DFT results

## C2 N2 Ta1 Ti3 in R-3m, no. 166
r2SCAN results
principal EFG component V_zz at the Ta site: -2.01 ×10²¹ V/m²
η_Q(Ta): 0.00
abs(C_Q) for Ta: 154 MHz
highest Ta NQR frequency: 33.0 MHz
principal EFG component V_zz at the C site: 0.09 ×10²¹ V/m²
η_Q(C): 0.00

## Cu2AgIn in Fm-3m
r2SCAN results
bare Drude plasma energy: 8.99 eV
lowest plasmon energy: 2.27 eV
width of the transparent window on the high-energy side of the plasmon: 0.00 eV
−ε_1/ε_2 at 633 nm: 8.5
solar-weighted absorptance of an optically thick sample: 20 %
visible transmittance T_vis at a film thickness of 10 nm: 68 %

## Hf6 In2 Rh1 in P-62m, no. 189
r2SCAN results
hafnium 5d occupation number per atom: 3.0
hafnium 5d band centre (filled states only, Fermi level at zero): -1.65 eV
rhodium 4d occupation number per atom: 8.2
rhodium 4d band centre (filled states only, Fermi level at zero): -3.43 eV
indium 5s occupation number per atom: 1.1
indium 5s band centre (filled states only, Fermi level at zero): -6.07 eV

## O8 P2 V3 in P-1, no. 2
r²SCAN+U results
closest P–O contact distance: 1.51 Å
closest V–O contact distance: 2.07 Å

## Ni4SnSe8 in F-43m
r2SCAN results
average volume per atom: 21.4 Å³/atom

## Ga2 Ge1 Ru3 in Cmmm, no. 65
r2SCAN results
formation energy per atom: -0.31 eV atom⁻¹

## Sb5 Sc4 Zr1 in Immm, no. 71
r²SCAN+rVV10 results
C44: 30.5 GPa
C55: 78.8 GPa
C66: 30.2 GPa

## F8 O2 Sr1 V2 in C2/m, no. 12
r²SCAN+rVV10 results
abs(C_Q) for V: 1.90 MHz
highest V NQR frequency: 0.379 MHz
principal EFG component V_zz at the O site: -1.30 ×10²¹ V/m²
η_Q(O): 0.47
abs(C_Q) for O: 0.805 MHz
highest O NQR frequency: 0.232 MHz

## Al6 Pt1 Si4 Tb2 in R-3m, no. 166
r2SCAN results
average volume per atom: 19.5 Å³/atom
lab value: volume = 19.55 Å³/atom (293 K, diffraction)

## FeNi3 in R-3m
r2SCAN results
bandwidth of hyperbolic dispersion: 0.00 eV
mean ε2 over 800–2500 nm (interband only, no Drude term): 33

## Pd2 Zn1 Zr2 in P4/mbm, no. 127
r2SCAN results
reflectance dip wavelength: 620 nm
reflectivity at the dip wavelength: 49 %

## Au2 Cu1 Mn1 in Pmmn, no. 59
r2SCAN results
average volume per atom: 15.4 Å³/atom

## Ga1 Ti1 V2 in Cmcm, no. 63
r2SCAN results
average Bader volume of Ti: 11.9 Å^3
average Bader volume of V: 13.1 Å^3
average Bader volume of Ga: 21.0 Å^3

## C12H14Cl2O5S in P-1, no. 2
r²SCAN+rVV10 results
m_e* (DOS): 5.9 m_0
conduction band effective density of states N_c at 300 K: 3.6e+20 cm^-3
energy of the next conduction band above the lowest one: 0.50 eV
hole effective mass: 12 m_0
hole DOS mass m_dh: 8.7 m_0
N_V (300 K): 6.5e+20 cm^-3

## Fe1 Sc2 Si2 in C2/m, no. 12
r2SCAN results
scandium 3d occupation number per atom: 1.9
scandium 3d band centre (filled states only, Fermi level at zero): -2.01 eV
iron 3d occupation number per atom: 6.9
iron 3d band centre (filled states only, Fermi level at zero): -2.22 eV
silicon 3p occupation number per atom: 3.2
silicon 3p band centre (filled states only, Fermi level at zero): -3.19 eV

## Ag5 Ga1 in C2/m, no. 12
r2SCAN results
⟨q_Bader⟩(Ag): -0.05 e
⟨q_Bader⟩(Ga): 0.25 e

## Mg1 Ni1 O7 P2 in C2, no. 5
r²SCAN+U shifted to the HSE06 gap results
energy at which direct absorption first reaches 1 per micrometre: 5.71 eV
calculated absorption onset relative to the band gap: 0.03 eV
energy at which direct absorption first reaches 10 per micrometre: 6.32 eV
absorption coefficient at 589 nm from direct transitions: 0.00 per μm
η_max of an ideal 0.5 μm thick solar cell (direct transitions only): 0.0 %

## C14H30N2O14 in P-1, no. 2
r²SCAN+rVV10 results
carbon 2p occupation number per atom: 2.5
DOS-weighted average of E − E_VBM over occupied C 2p states: -5.33 eV
hydrogen 1s occupation number per atom: 0.6
DOS-weighted average of E − E_VBM over occupied H 1s states: -5.66 eV
oxygen 2p occupation number per atom: 4.8
DOS-weighted average of E − E_VBM over occupied O 2p states: -3.22 eV

## Sr10Co2Fe3Mo5O30 in P-1
r²SCAN+U results
formation energy per atom: -2.53 eV atom⁻¹

## As1 O5 V1 in Cc, no. 9
r2SCAN results
r2SCAN band gap without spin-orbit coupling: 2.33 eV

## C1 N2 O2 Yb2 in P-3m1, no. 164
r2SCAN results
ab-plane hole mass: 2.0 m_0
m_h* along c: 7.1 m_0

## Bi1 K4 Na2 Sb1 in P-6m2, no. 187
HSE06 results
calculated direct band gap: 0.65 eV
calculated E_g^SOC: 0.16 eV
calculated minimum vertical band gap in the presence of SOC: 0.16 eV

## TaCrAlC in P63mc
r2SCAN results
Ta-5d N(E_F) per eV per Ta atom: 0.45
Cr-3d N(E_F) per eV per Cr atom: 0.62
Al-3p N(E_F) per eV per Al atom: 0.12
C-2p N(E_F) per eV per C atom: 0.078

## B1 Ca1 Ga1 O4 in Ccc2, no. 37
r²SCAN shifted to the HSE06 gap results
energy at which direct absorption first reaches 1 per micrometre: 6.07 eV
calculated absorption onset relative to the band gap: 0.21 eV
energy at which direct absorption first reaches 10 per micrometre: 6.96 eV
absorption coefficient at 589 nm from direct transitions: 0.00 per μm
η_max of an ideal 0.5 μm thick solar cell (direct transitions only): 0.0 %

## B2 Cd1 O6 Sr2 in C2/m, no. 12
r2SCAN results
⟨q_Bader⟩(Sr): 1.65 e
⟨q_Bader⟩(Cd): 1.36 e
⟨q_Bader⟩(B): 2.39 e
⟨q_Bader⟩(O): -1.57 e

## Cd1 Cl4 Cs1 K1 in P2_1/m, no. 11
r²SCAN+rVV10 results
electron band mass: 0.54 m_0

## Al6 Ca2 Sr1 in P6/mmm, no. 191
r2SCAN results
ρλ along the worst axis: 20.2 ×10⁻¹⁶ Ω m²

## Ni1 O4 Pt1 Tl1 in Imma, no. 74
r2SCAN results
site-averaged Ni spin moment (incl. induced contributions): 1.44 μB

## Au6 In2 Sb1 in P-3m1, no. 164
r2SCAN results
bare Drude plasma energy: 7.03 eV
smallest eigenvalue of the unscreened plasma frequency tensor: 5.83 eV
lowest plasmon energy: 9.87 eV
−ε_1/ε_2 at 633 nm: 0.92
solar-weighted absorptance of an optically thick sample: 21 %
visible transmittance T_vis at a film thickness of 10 nm: 22 %

## Ag2 Ca7 Pd2 in Imm2, no. 44
r2SCAN results
ρλ along the worst axis: 25.6 ×10⁻¹⁶ Ω m²

## C1 Co1 Pt1 Sc2 in P4/mmm, no. 123
r2SCAN results
remark: metallic, and in good metals electrons carry most of the heat
bulk-to-shear modulus ratio: 2.00
P-wave velocity V_P: 5.56 km/s
speed of sound (transverse waves): 3.05 km/s
mean sound velocity v_m: 3.40 km/s
Debye temperature: 412 K
κ_min: 1.1 W/(m·K)

## In1 Ru4 Ti3 in R-3m, no. 166
r2SCAN results
ρλ along the worst axis: 14.9 ×10⁻¹⁶ Ω m²